the Boltzmann equation for a metal (r²SCAN, scaled by Ziman's formula, with PBEsol's spin-orbit correction) predicts that Hf3C2N in P-3m1 (spin-orbit: if heavy) has a ρph(77 K) from Ziman's formula (r2SCAN, with any SOC correction) of 0.95 uOhm cm. DFT (r2SCAN) gives Hf2BTe in P63/mmc a rigidity modulus of 93 GPa and a Young's modulus of elasticity of 226 GPa. TASK gives InGeSe3 in P-31m a theoretical difference between the minimum direct gap and the fundamental gap with the TASK functional of 0.46 eV. DFT (r2SCAN) predicts that ordered In0.5Al0.5N in P-4m2 has a rigidity modulus of 85 GPa and a Young's modulus of elasticity of 219 GPa. DFT-PBEsol predicts that ZnScHo in Pnma has a ΔHf of -0.2 eV per atom. r²SCAN, from the Fermi surface gives MnReTaB2 in P4/mbm an average plasma frequency ωp of 2.52 eV. DFT (r2SCAN) gives Ru2BiO7 in I212121 a largest local moment of 1.12 μB, a saturation magnetization of 0.00 T, an abs(P(EF)) of 0.00 % and an energy of the lowest non-ferromagnetic order relative to the ferromagnetic state of -63 meV per magnetic atom. PET-OMATPES, in a cluster expansion on structures that the potential relaxed and DFT didn't gives VTaO4 in I41md (pair: Ta V) a cluster-expansion ordering energy based on a machine-learned interatomic potential of 28 meV per atom. DFT (r2SCAN) predicts that TaInO3 in Fd-3m has a ΔE vs. competing phases of 56 meV per atom and a DOS at EF of 0.05 per eV per atom. DFT (r2SCAN) gives the (041) WSc2B6 surface in Pbam a surface energy of 2.5 J/m². r²SCAN+U gives V3CaO8 in P21/m a largest local moment of 0.64 μB, a saturation magnetization of 0.00 T and an energy of the lowest non-ferromagnetic order relative to the ferromagnetic state of -20 meV per magnetic atom. hybrid DFT (HSE06) predicts that TiSc2O5 in Cm has a theoretical band gap Eg of 5.0 eV. r²SCANh, of the electrons alone, at long wavelengths gives Ga4Au3NaS8 in P1 a refractive index of 2.287 and a linear birefringence of 0.358. DFT (r2SCAN) gives Al4Pd2Li in R-3m a spectral width of the transparent region above the lowest plasmon frequency of 0.00 eV, a spectral width of the hyperbolic region of 0.00 eV, a chroma √(a*² + b*²) of 39, a CIELAB L* of 78, an a* (redness/greenness) of 28 and a b* (yellowness/blueness) of 26. DFT (r2SCAN) gives BeZnTe2 in R3m a mass per unit volume of 5.34 g cm⁻³, a ΔE vs. competing phases of 29 meV per atom and a cohesive energy per atom of 2.94 eV per atom. DFT (r2SCAN) predicts that BaTh2GeNb2O12 in C2/c has a net magnetic moment μ of 0.0 μB per atom. r²SCAN+rVV10 predicts that Be2ClF7 in Ama2 has a net magnetic moment μ of 0.0 μB per atom. DFT (r2SCAN) gives the (101) Pd2Mg2Sr surface in I4/mmm a work function of 2.9 eV. r²SCAN+U predicts that Ta5V7O24 in Pm has a ΔHf of -2.9 eV per atom. G0W0 from r²SCAN (with r²SCAN's spin-orbit coupling added) gives InRbP in C2/m a minimum vertical band gap from one-shot GW with spin-orbit coupling of 1.65 eV and a theoretical energy of the minimum direct gap above Eg in G₀W₀ with SO coupling of 0.33 eV. DFT (r2SCAN) gives Al3NiSc3Ge2 in P-62m a net magnetic moment μ of 0.0 μB per atom. linear response in r²SCAN gives trinickel nitride in P6322 an electron-phonon coupling constant of 0.31. DFT (r2SCAN) gives cobaltous sulfide in P63mc a V/N of 18 Å3/atom. As measured, CoS (P63/mmc) has a volume of 12.66 Å³/atom (diffraction). DFT (r2SCAN) predicts that Mg4BeB7 in P-6m2 has a mass per unit volume of 2.52 g cm⁻³, a ΔE vs. competing phases of 115 meV per atom, a cohesive energy per atom of 4.54 eV per atom and a DOS at EF of 0.27 per eV per atom. phonons alone in r²SCAN, at 300 K predicts that RbNiGa4As2 in R-3m (spin-orbit: if heavy) has a phonon-limited electrical resistivity at 300 K (r2SCAN, including any spin-orbit correction) of 24.92 uOhm cm and a conduction-electron mean free path at 300 K calculated with r2SCAN plus any correction for spin-orbit interaction of 18.2 nm. DD-r²SCANH with spin-orbit coupling predicts that YAlTeO6 in P312 has a theoretical band gap Eg of 7.0 eV. r²SCAN+rVV10 gives ScSiS3 in P-31m a theoretical band gap Eg of 1.3 eV. r²SCAN+U predicts that WAlOF5 in I4/m (remark: the magnetic order is undecided) has a largest local moment of 1.20 μB, a saturation magnetization of 0.22 T and an energy of the lowest non-ferromagnetic order relative to the ferromagnetic state of 0.0 meV per magnetic atom. DFT (r2SCAN) gives GaZn2AgSe4 in P-42m a net magnetic moment μ of 0.0 μB per atom. DFT (r2SCAN) gives MnLa3O7 in Cmcm a net magnetic moment μ of 0.2 μB per atom. r²SCAN+rVV10 gives GaBeAsTe in P3m1 a minimum optical phonon frequency at q = 0 of 39 cm-1, a maximum phonon frequency ω_max at Γ (with NAC) of 550 cm-1 and a max. principal static dielectric constant εs of 10.6. DFT (r2SCAN) gives AlZr6N8 in Fm-3m a mass per unit volume of 6.24 g cm⁻³, a ΔE vs. competing phases of 62 meV per atom, a cohesive energy per atom of 6.85 eV per atom and a DOS at EF of 0.13 per eV per atom.